First-principles data

formula	space group	functional	remark	magnetic moment [μB per atom]	measured
ZrNiAl-type GdPdAl	-	DFT-r2SCAN	the magnetic order is undecided	2.5	-
tetragonal ZrIrAl$_{5}$	P4/mmm, #123	DFT-r2SCAN	-	0.0	-
orthorhombic BaZn$_{3}$	Pmmn, #59	r2SCAN+rVV10	-	0.0	-
rhombohedral Fe$_{6}$CoGe	R$\bar{3}$m, #166	DFT-r2SCAN	-	2.2	-
monoclinic Ti$_{3}$C$_{2}$	C2/m, #12	DFT-r2SCAN	-	0.0	-
Pt4Te3Cl4	P-1	HSE06+D3	-	0.0	-
triclinic Zn$_{16}$TcSi$_{15}$O$_{48}$	P1, #1	PBE0	the magnetic order is undecided	0.0	-
trigonal manganese antimonate (MnSb$_{2}$O$_{6}$)	P$\bar{3}$1m, #162	DFT-r2SCAN	-	0.0	saturation moment per atom 0.5444 μB (powder, in a saturating field, 2.4 K, pulsed-field magnetisation up to 25 T)
Ti3ON	R3c	DFT (LDA)	-	0.0	-
SrAs2S4	P1	r2SCAN+rVV10	-	0.0	-
SrRhSi	P4/nmm	DFT-r2SCAN	-	0.0	-
hexagonal Sc$_{3}$GaN$_{2}$	P6$_{3}$/mmc, #194	r2SCANh	-	0.0	-
Y6Ni2Hg	Immm	DFT-r2SCAN	-	0.0	-
tetragonal Pt$_{2}$Cu$_{2}$Be	I4/mmm, #139	DFT-r2SCAN	-	0.0	-
cubic In$_{3}$GaSb$_{4}$	P$\bar{4}$3m, #215	r2SCAN+rVV10	-	0.0	-
Cs16Ag8YSc7Br48	Fm-3m	HSEsol	-	0.0	-
aragonite (calcium carbonate)	-	DFT-HSE06	-	0.0	-
RbCuTe3	P21/c	r2SCAN+rVV10	-	0.0	-
tetragonal SrCu$_{2}$O$_{2}$	I4$_{1}$/amd, #141	r2SCAN+rVV10	-	0.0	-
tetragonal strontium orthostannate (Sr$_{2}$SnO$_{4}$)	P4$_{2}$/ncm, #138	DFT-r2SCAN	-	0.0	-
Ba7SnW8N24	P1	DFT-HSE06	-	0.0	-
hexagonal La$_{3}$MgAlS$_{7}$	P6$_{3}$, #173	HSEsol	-	0.0	-
Sc2CS	P63/mmc	r2SCAN+rVV10	-	0.0	-
tetragonal BaAgInSn$_{2}$	I$\bar{4}$m2, #119	r2SCAN+rVV10	-	0.0	-